Calculated properties

| Crystal | Space group | Case | Functional | Remark | Result | lab value |
|---|---|---|---|---|---|---|
| TiO2(001) slab | Pnma | slab thickness = 13.6 Å | AM05 | - | electron affinity χ 3.80 eV | TiO2 (phase not stated): electron affinity = 3.9 eV |
| Cs2TiBrICl4 | I4mm | - | DFT (PBE) | doubtful: it includes the strain energy of another functional's geometry | E_f -1.67 eV atom⁻¹ | - |
| beta-SnTe(001) slab | - | slab thickness = 9.4 Å | DFT (PBEsol) | - | ionization potential (IP) 4.18 eV | - |
| GeBiSbTe4 | - | neutral Ge_Te (next to 3 Bi and 3 Sb) in a sheet, supercell size: 28 atoms, reference: pure elements | MACE-MPA-0 (machine-learned potential) | - | E_form 1.31 eV | - |
| InN | F-43m | - | hybrid DFT (HSE06) | - | theoretical bandgap energy 0.53 eV | band gap = 0.61 eV (zincblende, direct) |
| Sn3TiS8 | R-3m | neutral V_S (next to 3 Sn), calculated in a cell of 24 atoms | B3LYP | - | theoretical maximum bandgap in the neighbourhood of the Fermi energy 1.281 eV; theoretical energy gap between occupied and unoccupied states 1.281 eV | - |
| AlScSe3 | P3m1 | isolated sheet, layer number N = 1 | DFT (LDA) | doubtful | electron affinity χ 3.40 eV | - |
| hexagonal La2O3(11-20) slab | P-3m1 | slab thickness = 3.9 Å | DFT (r2SCAN) | - | electron affinity χ 1.04 eV | La2O3 (P-3m1): electron affinity = 1.9 eV |
| PbSnSSe | R3m | - | DFT (PBEsol) | - | lowest zone-center optical phonon frequency (negative if imaginary) 43.10 1/cm | - |
| NbScN2O | Cmmm | - | r²SCAN+rVV10 | - | theoretical bandgap energy 1.51 eV | - |
| MgI2 | - | isolated sheet | hybrid DFT (HSE06) | - | theoretical maximum bandgap in the neighbourhood of the Fermi energy 4.621 eV; theoretical energy gap between occupied and unoccupied states 4.621 eV | - |
| ordered ZnS0.75Se0.25 | P3m1 | neutral V_Zn (site 4 of 4), supercell size: 32 atoms, reference: pure elements | DFT (PBE) | - | E_form 3.86 eV | - |
| In2NP | R3m | neutral P vacancy, 28-atom cell | DFT (PBEsol) | - | mean radial displacement of the defect's first coordination shell (positive outward) -0.194 Å; largest host-atom relaxation distance 0.404 Å | - |
| BiTaO4 | I41/amd | (110) surface, 10.6 Å film | revPBE | - | theoretical bandgap energy 2.99 eV | bulk BiTaO4 (P-1): band gap = 3.06 eV (powder, UV-vis diffuse reflectance) |
| scheelite-type BaWO4 | I41/a | (001) surface, 12.9 Å film | PW91 | - | ionization potential (IP) 6.99 eV | - |
| TaAsBr | - | Ge_As in a sheet, doped with 25% germanium | DFT (PBEsol) | - | density of states within about 0.4 eV of the Fermi energy 0.584 states/eV per atom | - |
| face-centered cubic Pt | - | neutral O_i, calculated in a cell of 27 atoms | PW91 | - | density of states within about 0.4 eV of the Fermi energy 1.378 states/eV per atom | - |
| CoIr3Si4 | Pm | - | rSCAN | - | density of states within about 0.4 eV of the Fermi energy 0.328 states/eV per atom | - |
| MoNbS4 | Cm | isolated sheet, layer number N = 1 | DFT (LDA) | doubtful: it includes the strain energy of another functional's geometry | E_f -1.07 eV atom⁻¹ | - |
| NbGeSb | P4/nmm | Bi substituting for Sb, 1 in 8 | DFT (PBE) | - | density of states within about 0.4 eV of the Fermi energy 0.272 states/eV per atom | - |
| ZrGe2SiO8 | Pmmm | - | DFT (r2SCAN) | - | theoretical bandgap energy 1.91 eV | - |
| SnGe2Si5C4 | Pm | - | DFT (r2SCAN) | - | density of states within about 0.4 eV of the Fermi energy 0.181 states/eV per atom | - |
| Ta2O5(110) slab | Cmmm | slab thickness = 11.0 Å | SCAN | - | ionization potential (IP) 6.81 eV | - |
| AlPt(110) slab | P4/mmm | slab thickness = 13.5 Å | DFT (PBEsol) | - | surface energy per unit area 1.03 J/m2 | - |